Q: What does r2SCAN+rVV10 give for BaBr2N2 (space group P-3m1, trigonal)?
A: The volume is 32.7 Å³/atom.

Q: What does DFT (r2SCAN) give for Cu2Ni6Pt (space group C2/m, monoclinic)?
A: The volume is 11.3 Å³/atom.

Q: What does r2SCAN+U+rVV10 give for Cl6MnPb (space group C2/c, monoclinic)?
A: The volume is 24.4 Å³/atom.

Task: estimate the DFT (r2SCAN) result for Nb6PdTa5 (space group Immm, orthorhombic).
Answer: volume 17.7 Å³/atom

Task: estimate the DFT (r2SCAN) result for Mn4NbZn (space group F-43m, cubic).
Answer: volume 13.5 Å³/atom

Task: estimate the r2SCAN+rVV10 result for CuF5Rh (space group C2/c, monoclinic).
Answer: volume 12.4 Å³/atom

Task: estimate the DFT (r2SCAN) result for Cr3PdN (space group P-4m2).
Answer: volume 12.6 Å³/atom

Q: What does DFT (r2SCAN) give for Ca3Y2UN6 (space group C2/m)?
A: The volume is 14.8 Å³/atom.

Task: estimate the r2SCAN+rVV10 result for Br2ClPr (space group P21/m, monoclinic).
Answer: volume 28.5 Å³/atom

Task: estimate the DFT (r2SCAN) result for Y6C2TeS3 (space group C2/m).
Answer: volume 21.2 Å³/atom

Task: estimate the r2SCAN+rVV10 result for C20H18FeO (space group P21).
Answer: volume 9.0 Å³/atom

Q: What does DFT (r2SCAN) give for Ba2Pd2Zn (space group C2/c, monoclinic)?
A: The volume is 26.4 Å³/atom.

Task: estimate the DFT (r2SCAN) result for Bi2ClO4Tl (space group P4/mmm, tetragonal).
Answer: volume 16.8 Å³/atom

Task: estimate the DFT (r2SCAN) result for Dy2(SO3)2(SO4)·2H2O (space group C2/c, monoclinic).
Answer: volume 11.7 Å³/atom
Measurements on it find a volume of 11.86 Å³/atom (296 K, diffraction).

Task: estimate the r2SCAN+U result for F6FeInNa (space group P42nm, tetragonal).
Answer: volume 13.4 Å³/atom

Q: What does DFT (r2SCAN) give for InZn5Zr6 (space group Immm, orthorhombic)?
A: The volume is 19.0 Å³/atom.

Task: estimate the r2SCAN+U result for MgFeSi4O10 (space group P4/ncc).
Answer: volume 12.1 Å³/atom

Task: estimate the DFT (r2SCAN) result for SrLa6In5 (space group Immm).
Answer: volume 32.4 Å³/atom

Q: What does r2SCAN+rVV10 give for Br7KNa2Sn2 (space group Imm2, orthorhombic)?
A: The volume is 33.1 Å³/atom.

Task: estimate the DFT (r2SCAN) result for CoNi (space group I41/amd, tetragonal).
Answer: volume 10.6 Å³/atom

Q: What does DFT (r2SCAN) give for Rh3V (space group P63/mmc, hexagonal)?
A: The volume is 13.4 Å³/atom.
Experiment gives Rh3V (Pm-3m) a volume of 13.55 Å³/atom (diffraction).

Task: estimate the r2SCAN+rVV10 result for Ag4Br3Cl (space group Pmmn, orthorhombic).
Answer: volume 27.0 Å³/atom

Q: What does DFT (r2SCAN) give for Al3CuSi2Zr3 (space group P-62m, hexagonal)?
A: The volume is 16.6 Å³/atom.

Task: estimate the DFT (r2SCAN) result for D022-Al3Mg.
Answer: volume 17.3 Å³/atom

Task: estimate the DFT (r2SCAN) result for NiRuTi2 (space group P4/mmm, tetragonal).
Answer: volume 13.9 Å³/atom

Task: estimate the DFT (r2SCAN) result for GeSi2Sr2Zn (space group P63/mmc, hexagonal).
Answer: volume 23.8 Å³/atom

Q: What does DFT (r2SCAN) give for HfTi3Fe2 (space group P4/mmm)?
A: The volume is 15.4 Å³/atom.

Task: estimate the r2SCAN+rVV10 result for Cs2I6Re (space group Fm-3m, cubic).
Answer: volume 41.1 Å³/atom

Task: estimate the DFT (r2SCAN) result for Pt3Sn5Y2 (space group Ibam, orthorhombic).
Answer: volume 22.8 Å³/atom

Q: What does r2SCAN+rVV10 give for Br3La9Sb16 (space group P63/m, hexagonal)?
A: The volume is 30.5 Å³/atom.
Experiment gives it a volume of 30.14 Å³/atom (293 K, diffraction).

Task: estimate the r2SCAN+rVV10 result for BiLa4Sb2Se (space group P2/m, monoclinic).
Answer: volume 33.5 Å³/atom

Task: estimate the DFT (r2SCAN) result for NiPdPt2 (space group R3m, rhombohedral).
Answer: volume 14.3 Å³/atom